First-principles data

At the r²SCAN level, BaPd2Sn (Pnma) shows a cell volume per atom of 24.4 Å³/atom. In the lab, NaCuO (I4/mmm) shows a volume of 15.27 Å³/atom (diffraction). According to HSE, NaCuO (I4/mmm) has a cell volume per atom of 15.3 Å³/atom. At the r²SCAN level, BaSrInSbO6 (F-43m) shows a cell volume per atom of 13.9 Å³/atom. At the r²SCAN level, CaCu2Ga3 (P6/mmm) shows a cell volume per atom of 16.5 Å³/atom. According to r²SCAN, K2CuNbSe4 (Fddd) has a cell volume per atom of 29.5 Å³/atom. According to r²SCAN, YRh4Ga3 (R-3m) has a cell volume per atom of 15.1 Å³/atom. In the lab, TiO (Fm-3m) shows a volume of 9.11 Å³/atom (diffraction). At the r²SCAN level, TiO (P-62m) shows a cell volume per atom of 10.2 Å³/atom. According to r²SCAN, RuRh36Sn23 (R3) (no spin) has a cell volume per atom of 17.7 Å³/atom. As measured, Rh2Sn (Pnma) has a volume of 15.94 Å³/atom (diffraction). At the r²SCAN level, Rh2Sn (Pnma) shows a cell volume per atom of 15.7 Å³/atom. In the lab, La2Zn5Sn (Cmcm) shows a volume of 21.76 Å³/atom (200 K, diffraction). According to r2SCAN+rVV10, La2Zn5Sn (Cmcm) has a cell volume per atom of 21.3 Å³/atom. According to r2SCAN+rVV10, HfTaSe4 (C2/m) has a cell volume per atom of 23.5 Å³/atom. According to r²SCAN, Hg3TeS2 (Cc) has a cell volume per atom of 28.9 Å³/atom.